We ran MACE-MPA-0 (machine-learned potential) on magnesium niobate (MgNb$_2$O$_6$) in P4$_2$/mnm, No. 136 and found that its volume is 11.9 Å³ per atom. Experiment gives MgNb2O6 (Pbcn) a volume of 11.31 Å³/atom (diffraction).
We ran DFT-r2SCAN on Hf$_2$NbCr$_2$C$_5$ in R3m, No. 160 (ferromagnetic (10-10) planes stacked antiferromagnetically) and found that its density of states within about 0.4 eV of the Fermi level is 0.321 states/eV per atom and its largest spin moment on one atom is 2.052 μB.
When MgGeO$_2$ in Cm, No. 8 is calculated with DFT (LDA), the volume is 11.5 Å³ per atom.
We ran DFT-PBE on monoclinic zirconia (under biaxial strain of -3% in the (001) plane) (remark: doubtful) and found that its hole mass (harmonic mean over directions) is 2.148 m_e.
When SrHg$_2$Si$_2$ in I4/mmm, No. 139 is calculated with DFT-r2SCAN, the density of states within about 0.2 eV of the Fermi level is 0.184 states/eV per atom.
We ran DFT-PBE on Na2NiCoAs2 in P-4m2 (-1.5% biaxial strain in the (110) plane) and found that its strain normal to the (110) plane is 0.855 %.
We ran MACE-MPA-0 (machine-learned potential) on In4PAs2Sb in Amm2 (+0.8% uniaxial strain along [010]) and found that its energy relative to the unstrained cell is 0.307 meV/atom and its uniaxial stress, positive in tension is 0.402 GPa.
When RbSmFe$_4$As$_4$ in P4/mmm, No. 123 is calculated with DFT-PBE, the formation energy is -0.44 eV per atom.
We ran DFT-PBE on Cu$_2$CdSiO$_4$ in P4mm, No. 99 (remark: doubtful: it includes the strain energy of another functional's geometry) and found that its formation energy is -0.73 eV per atom.
When Ge$_2$STe in Pm, No. 6 is calculated with DFT-HSE06 (remark: doubtful: the step to a band edge, which was taken from another method's bands, may not hold here), the calculated band gap is 0.33 eV.
We ran r2SCAN+SOC on Y2InPb5 in I4/mmm and found that its bulk modulus is 55 GPa.
We ran DFT (LDA) on PbGeMo2Te6 in R3 and found that its density of states within about 0.2 eV of the Fermi level is 0.584 states/eV per atom, its spin polarisation near the Fermi level is 56.42 % and its largest spin moment on one atom is 1.637 μB.
When GeSiS$_2$Se$_2$ in C2, No. 5 (uniaxial strain ε = +1% along [001]) is calculated with DFT (LDA), the volume is 23.4 Å³ per atom.
We ran PET-MAD-S 1.6 (machine-learned potential) on lithium zinc nitride (LiZnN) in P4/nmm, No. 129 and found that its volume is 10.2 Å³ per atom. Experiment gives LiZnN (F-43m) a volume of 9.67 Å³/atom (diffraction).
When HgZnSn$_2$O$_6$ in R3, No. 146 (under biaxial strain of -1.2% in the (0001) plane) is calculated with DFT-PBE, the electron effective mass is 0.14 electron masses.
We ran PBE0@PBE on gamma-triphosphorus pentanitride (+2.4% (001) biaxial strain, out-of-plane dimension fixed) and found that its calculated smallest direct gap is 4.905 eV.